Computed values

At the rVV10 level, PtS₃Se₃Sn₂ (Cm) (ε_biax = +2% in the (001) plane) (remark: without LO-TO splitting) shows a highest optical phonon frequency at Γ of 292 cm^-1.

At the SevenNet-0+D3(BJ) (machine-learned potential) level, CsKAg2Te2 (P-3m1) (remark: without LO-TO splitting) shows a highest optical phonon frequency at Γ of 135 cm^-1.

According to HSE06 hybrid DFT, the nickel boride NiB (Cmcm) (shear strain of +6.75% between the [100] and [010] directions) (remark: without LO-TO splitting) has a highest optical phonon frequency at Γ of 797 cm^-1.

According to r2SCAN meta-GGA, CrFe2Ni (P4/mmm) (at 2.5 GPa) (remark: doubtful; without LO-TO splitting) has a highest optical phonon frequency at Γ of 305 cm^-1.

At the r2SCAN meta-GGA level, the titanium ruthenium iron germanide TiRuFeGe (F-43m) (-1.5% strain applied along the [001] axis) (remark: without LO-TO splitting) shows a highest optical phonon frequency at Γ of 287 cm^-1.

According to optB88-vdW, TiIr3 (Pm-3m) (on the lattice of TiNi3) (remark: without LO-TO splitting) has a highest optical phonon frequency at Γ of 352 cm^-1.

According to HSE06 hybrid DFT, SrAg2PbCl6 (R-3) (-1.5% uniaxial strain along [1-100]) (remark: without LO-TO splitting) has a highest optical phonon frequency at Γ of 225 cm^-1.

According to DFT (PBEsol), GaAlB2Sb4 (Amm2) (remark: without LO-TO splitting) has a highest optical phonon frequency at Γ of 517 cm^-1.

According to DFT (PBEsol), Ge₄Pb₃Si (Amm2) (remark: without LO-TO splitting) has a highest optical phonon frequency at Γ of 300 cm^-1.

At the r2SCAN meta-GGA level, GeS2 (I-42d) (at 6 GPa) (remark: without LO-TO splitting) shows a highest optical phonon frequency at Γ of 424 cm^-1.

At the DFT (PBEsol) level, MgAg₂Cu intermetallic (I4/mmm) (under biaxial strain of +2.4% in the (110) plane, other dimensions fixed) (remark: without LO-TO splitting) shows a highest optical phonon frequency at Γ of 247 cm^-1.

At the DFT (PBEsol) level, the indium gallium antimonide InGa₃Sb₄ (Amm2) (remark: without LO-TO splitting) shows a highest optical phonon frequency at Γ of 209 cm^-1.

At the DFT (PBEsol) level, Ta4NbVN6 (P-6) (remark: without LO-TO splitting) shows a highest optical phonon frequency at Γ of 719 cm^-1.

According to DFT (PBEsol), alpha-PbO2-type GeO₂ (Pbcn) (shear strain of +1.5% between the [010] and [100] directions) (remark: without LO-TO splitting) has a highest optical phonon frequency at Γ of 785 cm^-1. When unstrained GeO2 (rutile-type, P42/mnm) is measured, the highest zone-centre phonon is 873 cm⁻¹ (300 K, micro-Raman spectroscopy).

At the HISS+SOC level, ZnN6 (C2) (remark: without LO-TO splitting) shows a highest optical phonon frequency at Γ of 2371 cm^-1.

At the r2SCAN meta-GGA level, Ca₂CdO₆Te (R3) (remark: without LO-TO splitting) shows a highest optical phonon frequency at Γ of 707 cm^-1.

According to r2SCAN meta-GGA, the palladium telluride PdTe₂ (P-3m1) (-2.25% uniaxial deformation along [0001], cell otherwise fixed) (remark: without LO-TO splitting) has a highest optical phonon frequency at Γ of 181 cm^-1.

According to r²SCAN+rVV10, TiZrSnSe6 (R3) (remark: without LO-TO splitting) has a highest optical phonon frequency at Γ of 268 cm^-1.

According to DFT-LDA, Sr3PBr3 (Pm-3m) (remark: without LO-TO splitting) has a highest optical phonon frequency at Γ of 207 cm^-1.

According to MACE-MPA-0 (machine-learned potential), the yttrium silver oxide Y₂AgO₂ (I4/mmm) (remark: without LO-TO splitting) has a highest optical phonon frequency at Γ of 447 cm^-1.

According to DFT (PBEsol), RuAl2 (Fddd) (remark: without LO-TO splitting) has a highest optical phonon frequency at Γ of 470 cm^-1.

At the SevenNet-0+D3(BJ) (machine-learned potential) level, Mg2MnHgTe4 (P3m1) (on the lattice of Mg2CdHgTe4) (remark: without LO-TO splitting) shows a highest optical phonon frequency at Γ of 250 cm^-1.

At the PET-MAD-S 1.6 (machine-learned potential) level, high-pressure clinoenstatite (MgO₃Si) (pressurized to 8 GPa) (remark: without LO-TO splitting) shows a highest optical phonon frequency at Γ of 1085 cm^-1. Measurements on MgO3Si (R-3) at ambient pressure find a highest zone-centre phonon of 802 cm⁻¹ (powder, 293 K, Raman spectroscopy).

At the DFT (PBEsol) level, In₃Ga intermetallic (Pm-3m) (remark: without LO-TO splitting) shows a highest optical phonon frequency at Γ of 123 cm^-1.